Compound	Space group	Case	Theory	Remark	Result	measured
Mg$_2$Cl$_3$Br	P$\bar{6}$m2	(11$\bar{2}$0) face, 10.8 Å film	PBEsol	-	ionization potential (IP) 6.62 eV	-
ZnSnSe$_2$	Pm	-	PBEsol	-	unit-cell edge length a 4.035 Å; cell length b 4.118 Å; c-axis length 6.462 Å	-
B1 zinc(II) oxide	-	(1 1 0) face, 6.0 Å film	PBEsol+D3(BJ)	-	ionization potential (IP) 5.30 eV	ZnO (P63mc): ionisation energy 7.82 eV (photothreshold)
Si$_2$CGe	Pmn2$_1$	-	PBE	-	density of states within about 0.4 eV of the Fermi energy 0.175 states/eV per atom	-
fcc aluminum	-	(1 1 1) face, 6.9 Å film	rSCAN	-	E$_{vac}$ − E$_F$ 3.96 eV	work function 4.3 eV (single crystal, (111) face)
Al6P4SbAs	Cm	(010) surface, 11.9 Å film	PET-OMat-S (machine-learned potential)	-	γ$_{surf}$ 0.88 J/m^2	-
Ti$_2$TaNbC$_4$	Cm	-	r2SCAN	-	unit-cell edge length a 5.406 Å; cell length b 3.122 Å; c-axis length 10.32 Å; mass per unit volume 8.090 g/cm3; ⟨d$_{NN}$⟩ 2.196 Å; mean interatomic distance between niobium and its 6 nearest neighbouring atoms 2.226 Å	-
LaSb$_2$ (lanthanum diantimonide)	Cmce	-	PBEsol	-	theoretical band gap 0.00 eV	band gap 0 eV (a metal, no gap)
SnSi$_5$	Imm2	(0 1 0) face, 11.9 Å film, hydrogen-capped	r2SCAN	-	surface energy referenced to the bulk and molecular H$_2$ 0.147 J/m^2	-
fcc iridium	Fm$\bar{3}$m	-	PET-OMat-S (machine-learned potential)	-	longitudinal wave velocity of the polycrystalline aggregate 5.311 km s⁻¹; v$_t$ (polycrystal) 3.122 km s⁻¹; Debye temperature derived from elastic moduli 422.3 K	longitudinal speed of sound 5380 m/s (fcc, 293 K), transverse speed of sound 3050 m/s (fcc), Debye temperature 420 K (calorimetric, fit of specific heat)
CoPt2NiAl4	Amm2	under +1.5% of biaxial strain in the (001) plane (on the ordered crystal's own axes)	PBE	-	density of states within about 0.4 eV of the Fermi energy 0.494 states/eV per atom	-
CSi$_2$	Imma	(1 1 0) face, 7.6 Å film	PET-OMat-S (machine-learned potential)	-	γ$_{surf}$ 1.14 J/m^2	-
CsSrCl$_3$ (cesium strontium chloride)	Cmcm	(1 1 0) face, 16.5 Å film	PBEsol	-	γ$_{surf}$ 0.27 J/m^2	-
Ga$_4$Al$_2$N$_5$P	P3m1	neutral N vacancy (site 5 of 5), 36-atom cell	PBE	-	density of states within about 0.4 eV of the Fermi energy 0.150 states/eV per atom	-
HfSnS$_2$Se$_2$	Pm	freestanding sheet, 1 layer	rev-vdW-DF2	doubtful	E$_{vac}$ − E$_F$ 6.09 eV	-
InGa$_2$As$_3$	Pm	neutral O interstitial, 24-atom cell, from the pure elements	r2SCAN	-	energy of formation -0.96 eV	-